GaCo₂Ru in #225 was studied in DFT (LDA) (remark: without LO-TO splitting), where its ω_max(Γ) equals 233 1/cm. 3C-carborundum (+0.75% shear strain between [110] and [001]) was studied in DFT-PBEsol (remark: without LO-TO splitting), where its ω_max(Γ) equals 791 1/cm. Experiment gives unstrained SiC (3C (zinc blende), F-43m) a highest zone-centre phonon of 797.5 cm⁻¹ (292 K, FTIR reflectance). Within DFT-HSE06, Be2ZnCdTe4 in Pc (remark: without LO-TO splitting) is found to have an ω_max(Γ) of 464 1/cm. 2H-vanadium(IV) telluride in #194 was studied in BEEF-vdW (remark: without LO-TO splitting), where its ω_max(Γ) equals 285 1/cm. AlNiRuHf in #216 was studied in DFT-PBEsol (remark: without LO-TO splitting), where its ω_max(Γ) equals 285 1/cm. Within DFT-PBEsol, TlAuBa₂O₄ in #123 (remark: without LO-TO splitting) is found to have an ω_max(Γ) of 655 1/cm. Within DFT-PBEsol, HgLi₂SiSe₄ in #82 (remark: without LO-TO splitting) is found to have an ω_max(Γ) of 404 1/cm. beta-TaNO in #14 (-1% biaxial strain in the (001) plane) was studied in DFT-r2SCAN (remark: without LO-TO splitting), where its ω_max(Γ) equals 864 1/cm. Experimentally, unstrained TaNO (P21/c) has a highest zone-centre phonon of 835 cm⁻¹ (powder, Raman at ambient conditions). Sn2Ge4SiC in Fmm2 (+1.6% uniaxial strain along [001]) was studied in SevenNet-0 (machine-learned potential) (remark: doubtful: it relaxed to a cell whose proportions differ from the given one's by over 8%; without LO-TO splitting), where its ω_max(Γ) equals 529 1/cm. Within DFT-PBEsol, AuAl4Si in P4/mmm (remark: doubtful; without LO-TO splitting) is found to have an ω_max(Γ) of 393 1/cm. Within DFT-r2SCAN, SrSi₄O₉ in #5 (remark: without LO-TO splitting) is found to have an ω_max(Γ) of 1046 1/cm. Within DFT-HSE06, AlSb (aluminium antimonide) in #136 (remark: without LO-TO splitting) is found to have an ω_max(Γ) of 336 1/cm. Experiment gives AlSb (F-43m) a highest zone-centre phonon of 319 cm⁻¹ (infrared reststrahlen reflectivity). CuMo₂B₂ in #71 was studied in MACE-MPA-0 (machine-learned potential) (remark: without LO-TO splitting), where its ω_max(Γ) equals 679 1/cm. Within SevenNet-l3i5 (machine-learned potential), ScB₄N₅ in #119 (remark: without LO-TO splitting) is found to have an ω_max(Γ) of 1095 1/cm. 2H-NbS2 in P63/mmc (-2.4% biaxial strain in the (0001) plane) was studied in HSE06+D3(BJ) (remark: without LO-TO splitting), where its ω_max(Γ) equals 467 1/cm. In experiments on unstrained NbS2 (3-layer polytype, R3m), the highest zone-centre phonon is 450 cm⁻¹ (Raman spectroscopy). Within DFT (LDA), P (elemental phosphorus) in #166 (remark: without LO-TO splitting) is found to have an ω_max(Γ) of 583 1/cm. Experimentally, P (orthorhombic A17 black phosphorus, Cmce) has a highest zone-centre phonon of 467 cm⁻¹ (Raman).